Calculated properties

compound; symmetry; case; functional; volume [Å³/atom]; lab value
B2 VRu; Pm-3m; ε_biax = +1% in the (001) plane; DFT (PBE); 14; unstrained VRu (Pm-3m): volume = 13.50 Å³/atom (diffraction)
CaZrCSe; P3m1; -; r²SCAN+SOC; 26; -